Calculated properties

Hf4AlSiC2 (space group P-6m2), on the lattice of Ti4AlSiC2 by DFT (PBEsol) → 300 K lattice-scattering resistivity in the basal plane 13.45 micro-ohm cm, phonon contribution to the c-axis resistivity at 300 K 18.01 micro-ohm cm, electron-phonon coupling parameter 0.250, electron mean free path λ (300 K) 10.73 nm
AlB2-type hafnium diboride by r2SCAN meta-GGA → 300 K lattice-scattering resistivity in the basal plane 4.687 micro-ohm cm, electron-phonon coupling parameter 0.134, electron mean free path λ (300 K) 45.81 nm; vs experimental value: resistivity = 8.8 μΩ cm (293 K)
Ta2VC2 (space group R-3m) by DFT (PBEsol) → 300 K lattice-scattering resistivity in the basal plane 17.45 micro-ohm cm, phonon contribution to the c-axis resistivity at 300 K 12.75 micro-ohm cm, electron-phonon coupling parameter 0.372, electron mean free path λ (300 K) 8.484 nm
fcc palladium, -0.8% uniaxial strain parallel to [111] by r2SCAN meta-GGA → 300 K lattice-scattering resistivity in the basal plane 9.459 micro-ohm cm, phonon contribution to the c-axis resistivity at 300 K 9.181 micro-ohm cm, electron-phonon coupling parameter 0.382, electron mean free path λ (300 K) 7.842 nm; vs experimental value: unstrained Pd (Fm-3m): resistivity = 10.8 μΩ cm (293 K); unstrained Pd (fcc, Fm-3m): resistivity = 10.2 μΩ cm (298 K)
TaIrRhZn (space group I-4m2) by r2SCAN meta-GGA → 300 K lattice-scattering resistivity in the basal plane 33.67 micro-ohm cm, phonon contribution to the c-axis resistivity at 300 K 5.050 micro-ohm cm, electron-phonon coupling parameter 0.248, electron mean free path λ (300 K) 13.99 nm
BSi2Zr6 (space group P-62m, no. 189), cell parameters taken from Ti6BSi2 by r2SCAN meta-GGA → 300 K lattice-scattering resistivity in the basal plane 114.3 micro-ohm cm, phonon contribution to the c-axis resistivity at 300 K 37.60 micro-ohm cm, electron-phonon coupling parameter 0.877, electron mean free path λ (300 K) 2.076 nm
AuCa2NPt (space group P4/mmm, no. 123) by r2SCAN meta-GGA → 300 K lattice-scattering resistivity in the basal plane 32.31 micro-ohm cm, phonon contribution to the c-axis resistivity at 300 K 6.638 micro-ohm cm, electron-phonon coupling parameter 0.262, electron mean free path λ (300 K) 11.02 nm
V2MoSi (space group P42/mmc) by r2SCAN meta-GGA → 300 K lattice-scattering resistivity in the basal plane 69.54 micro-ohm cm, phonon contribution to the c-axis resistivity at 300 K 59.27 micro-ohm cm, electron-phonon coupling parameter 0.398, electron mean free path λ (300 K) 4.782 nm
CaPPt (space group P-6m2, no. 187) by DFT (PBEsol) → 300 K lattice-scattering resistivity in the basal plane 16.17 micro-ohm cm, phonon contribution to the c-axis resistivity at 300 K 109.7 micro-ohm cm, electron-phonon coupling parameter 0.566, electron mean free path λ (300 K) 5.794 nm
AlSiSr (space group I4_1md, no. 109) by r2SCAN meta-GGA → 300 K lattice-scattering resistivity in the basal plane 66.34 micro-ohm cm, phonon contribution to the c-axis resistivity at 300 K 80.10 micro-ohm cm, electron-phonon coupling parameter 0.822, electron mean free path λ (300 K) 3.057 nm
Sc3Ru2Si (space group P4/mmm) by r2SCAN meta-GGA → 300 K lattice-scattering resistivity in the basal plane 6.649 micro-ohm cm, phonon contribution to the c-axis resistivity at 300 K 23.75 micro-ohm cm, electron-phonon coupling parameter 0.233, electron mean free path λ (300 K) 18.39 nm
AuC2Hf4Si (space group P-6m2, no. 187), cell parameters taken from Ta4AuSiC2 by DFT (PBEsol) → 300 K lattice-scattering resistivity in the basal plane 20.75 micro-ohm cm, phonon contribution to the c-axis resistivity at 300 K 60.16 micro-ohm cm, electron-phonon coupling parameter 0.364, electron mean free path λ (300 K) 7.123 nm
CInTaTi (space group P6_3mc, no. 186), cell parameters taken from TiVInC by DFT (PBEsol) → 300 K lattice-scattering resistivity in the basal plane 17.07 micro-ohm cm, phonon contribution to the c-axis resistivity at 300 K 16.53 micro-ohm cm, electron-phonon coupling parameter 0.203, electron mean free path λ (300 K) 15.99 nm
Hf2CS MAX phase (space group P63/mmc) by DFT (PBEsol) → 300 K lattice-scattering resistivity in the basal plane 10.25 micro-ohm cm, phonon contribution to the c-axis resistivity at 300 K 17.86 micro-ohm cm, electron-phonon coupling parameter 0.136, electron mean free path λ (300 K) 25.11 nm
Mo2Nb3Ta2 (space group R-3m, no. 166), cell parameters taken from Nb3W2Mo2 by DFT (PBEsol) → 300 K lattice-scattering resistivity in the basal plane 10.88 micro-ohm cm, phonon contribution to the c-axis resistivity at 300 K 11.96 micro-ohm cm, electron-phonon coupling parameter 0.557, electron mean free path λ (300 K) 6.556 nm
PScY2 (space group R-3m, no. 166) by r2SCAN meta-GGA → 300 K lattice-scattering resistivity in the basal plane 85.78 micro-ohm cm, phonon contribution to the c-axis resistivity at 300 K 72.33 micro-ohm cm, electron-phonon coupling parameter 0.538, electron mean free path λ (300 K) 2.387 nm
CoO2Pd delafossite by r2SCAN meta-GGA → 300 K lattice-scattering resistivity in the basal plane 3.229 micro-ohm cm, phonon contribution to the c-axis resistivity at 300 K 956.0 micro-ohm cm, electron-phonon coupling parameter 0.060, electron mean free path λ (300 K) 49.32 nm; vs experimental value: resistivity = 2.6 μΩ cm (delafossite, in the basal plane, 300 K, transport), resistivity = 1070 μΩ cm (single crystal, along c, 300 K)
BCNbZr (space group P4/mmm, no. 123) by r2SCAN meta-GGA → 300 K lattice-scattering resistivity in the basal plane 32.64 micro-ohm cm, phonon contribution to the c-axis resistivity at 300 K 29.83 micro-ohm cm, electron-phonon coupling parameter 0.397, electron mean free path λ (300 K) 11.62 nm
C2Ga2Mo3V (space group P3m1, no. 156) by r2SCAN meta-GGA → 300 K lattice-scattering resistivity in the basal plane 28.86 micro-ohm cm, phonon contribution to the c-axis resistivity at 300 K 171.2 micro-ohm cm, electron-phonon coupling parameter 0.895, electron mean free path λ (300 K) 2.923 nm
Mo3Ta4 (space group R-3m, no. 166) by r2SCAN meta-GGA → 300 K lattice-scattering resistivity in the basal plane 10.57 micro-ohm cm, phonon contribution to the c-axis resistivity at 300 K 11.17 micro-ohm cm, electron-phonon coupling parameter 0.442, electron mean free path λ (300 K) 9.532 nm
C5Nb3W2 (space group P-6m2, no. 187) by r2SCAN meta-GGA → 300 K lattice-scattering resistivity in the basal plane 32.97 micro-ohm cm, phonon contribution to the c-axis resistivity at 300 K 132.7 micro-ohm cm, electron-phonon coupling parameter 0.856, electron mean free path λ (300 K) 2.707 nm
AsLaSc (space group P4/nmm, no. 129) by r2SCAN meta-GGA → 300 K lattice-scattering resistivity in the basal plane 48.78 micro-ohm cm, phonon contribution to the c-axis resistivity at 300 K 123.9 micro-ohm cm, electron-phonon coupling parameter 0.403, electron mean free path λ (300 K) 3.106 nm
Au2Sn (space group I4/mmm) by DFT (PBEsol) → 300 K lattice-scattering resistivity in the basal plane 10.32 micro-ohm cm, phonon contribution to the c-axis resistivity at 300 K 16.62 micro-ohm cm, electron-phonon coupling parameter 0.541, electron mean free path λ (300 K) 10.46 nm
AgBa2Sr2 (space group P4/mmm, no. 123), cell parameters taken from Ba2Sr2Cu by DFT (PBEsol) → 300 K lattice-scattering resistivity in the basal plane 69.61 micro-ohm cm, phonon contribution to the c-axis resistivity at 300 K 77.97 micro-ohm cm, electron-phonon coupling parameter 0.333, electron mean free path λ (300 K) 4.821 nm
Ca2Rh (space group I4/mmm, no. 139) by r2SCAN meta-GGA → 300 K lattice-scattering resistivity in the basal plane 4.966 micro-ohm cm, phonon contribution to the c-axis resistivity at 300 K 5.486 micro-ohm cm, electron-phonon coupling parameter 0.112, electron mean free path λ (300 K) 30.36 nm
Ag2AlLu3 (space group P-3m1, no. 164), cell parameters taken from Y3Ag2Al by r2SCAN meta-GGA → 300 K lattice-scattering resistivity in the basal plane 35.77 micro-ohm cm, phonon contribution to the c-axis resistivity at 300 K 45.30 micro-ohm cm, electron-phonon coupling parameter 0.523, electron mean free path λ (300 K) 3.909 nm
C2Hf2Ti (space group R-3m, no. 166) by r2SCAN meta-GGA → 300 K lattice-scattering resistivity in the basal plane 21.01 micro-ohm cm, phonon contribution to the c-axis resistivity at 300 K 31.88 micro-ohm cm, electron-phonon coupling parameter 0.291, electron mean free path λ (300 K) 8.068 nm
CoIrW2 (space group P4/mmm, no. 123), cell parameters taken from W2IrRh by r2SCAN meta-GGA → 300 K lattice-scattering resistivity in the basal plane 12.39 micro-ohm cm, phonon contribution to the c-axis resistivity at 300 K 19.03 micro-ohm cm, electron-phonon coupling parameter 0.411, electron mean free path λ (300 K) 7.311 nm
AgAl9MoW (space group P312, no. 149) by DFT (PBEsol) (remark: doubtful) → 300 K lattice-scattering resistivity in the basal plane 180.2 micro-ohm cm, phonon contribution to the c-axis resistivity at 300 K 167.8 micro-ohm cm, electron-phonon coupling parameter 2.260, electron mean free path λ (300 K) 2.991 nm
Al2Cu2Ga (space group P-3m1, no. 164) by r2SCAN meta-GGA → 300 K lattice-scattering resistivity in the basal plane 7.511 micro-ohm cm, phonon contribution to the c-axis resistivity at 300 K 12.27 micro-ohm cm, electron-phonon coupling parameter 0.336, electron mean free path λ (300 K) 14.68 nm
Cu2Pd3W (space group P4/mmm, no. 123) by r2SCAN meta-GGA → 300 K lattice-scattering resistivity in the basal plane 14.56 micro-ohm cm, phonon contribution to the c-axis resistivity at 300 K 15.41 micro-ohm cm, electron-phonon coupling parameter 0.376, electron mean free path λ (300 K) 8.395 nm
HfLaP2 (space group R-3m, no. 166), cell parameters taken from SrHfP2 by r2SCAN meta-GGA → 300 K lattice-scattering resistivity in the basal plane 20.13 micro-ohm cm, phonon contribution to the c-axis resistivity at 300 K 22.88 micro-ohm cm, electron-phonon coupling parameter 0.350, electron mean free path λ (300 K) 7.882 nm